Calculated properties

Task: estimate the PBEsol result for Ru3Ga [Fm-3m] (lattice parameters set to Fe3Ga values) (remark: without LO-TO splitting).
Answer: maximum zone-center phonon frequency (no LO-TO splitting) 326 cm⁻¹

Task: estimate the PBEsol result for RaInO6I [P312] (lattice parameters set to RaAlO6I values) (remark: without LO-TO splitting).
Answer: maximum zone-center phonon frequency (no LO-TO splitting) 725 cm⁻¹

Task: estimate the PBEsol result for CsKLi2S2 [P4mm] (remark: without LO-TO splitting).
Answer: maximum zone-center phonon frequency (no LO-TO splitting) 398 cm⁻¹

Q: What does PET-OMat-S (machine-learned potential) give for Sc4MoAl3 [I4/mmm] (remark: without LO-TO splitting)?
A: The maximum zone-center phonon frequency (no LO-TO splitting) is 312 cm⁻¹.

Q: What does PBEsol give for Cd2HgZnSe4 [Cm] (+1.6% biaxial strain in the (001) plane) (remark: without LO-TO splitting)?
A: The maximum zone-center phonon frequency (no LO-TO splitting) is 202 cm⁻¹.

Task: estimate the r2SCAN result for MgInAlO4 [R3m] (under uniaxial strain of +2% in the [0001] direction) (remark: without LO-TO splitting).
Answer: maximum zone-center phonon frequency (no LO-TO splitting) 699 cm⁻¹

Q: What does r2SCAN give for Cs4Cu4Te3Se [Cm] (remark: without LO-TO splitting)?
A: The maximum zone-center phonon frequency (no LO-TO splitting) is 305 cm⁻¹.

Q: What does HISS give for TiRuAl6 [P4/mmm] (remark: without LO-TO splitting)?
A: The maximum zone-center phonon frequency (no LO-TO splitting) is 396 cm⁻¹.

Q: What does r²SCAN+D3(BJ) give for La2SeO5 [Aem2] (remark: without LO-TO splitting)?
A: The maximum zone-center phonon frequency (no LO-TO splitting) is 821 cm⁻¹.

Task: estimate the r2SCAN result for HfTiNbN3 [I4mm] (4.5 GPa) (remark: without LO-TO splitting).
Answer: maximum zone-center phonon frequency (no LO-TO splitting) 669 cm⁻¹

Task: estimate the PET-OMAD-S (machine-learned potential) result for ordered AlP0.2As0.8 [I-4m2] (remark: without LO-TO splitting).
Answer: maximum zone-center phonon frequency (no LO-TO splitting) 429 cm⁻¹

Task: estimate the PET-OMAD-S (machine-learned potential) result for AgInTe2 [P-4m2] (remark: without LO-TO splitting).
Answer: maximum zone-center phonon frequency (no LO-TO splitting) 173 cm⁻¹
Measurements on AgInTe2 (I-42d) find a highest zone-centre phonon of 168 cm⁻¹ (far-infrared reflectivity).

Q: What does HISS give for Ti3O [R-3c] (remark: without LO-TO splitting)?
A: The maximum zone-center phonon frequency (no LO-TO splitting) is 547 cm⁻¹.

Task: estimate the PBEsol result for Zr4PtCu [Cmmm] (remark: without LO-TO splitting).
Answer: maximum zone-center phonon frequency (no LO-TO splitting) 219 cm⁻¹

Task: estimate the r2SCAN result for TaV2SiC4 [P3m1] (+2% equibiaxial strain in (10-10), other strain components zero) (remark: without LO-TO splitting).
Answer: maximum zone-center phonon frequency (no LO-TO splitting) 699 cm⁻¹

Task: estimate the PET-OMAD-S (machine-learned potential) result for In3Al3P2Sb4 [P3m1] (remark: without LO-TO splitting).
Answer: maximum zone-center phonon frequency (no LO-TO splitting) 404 cm⁻¹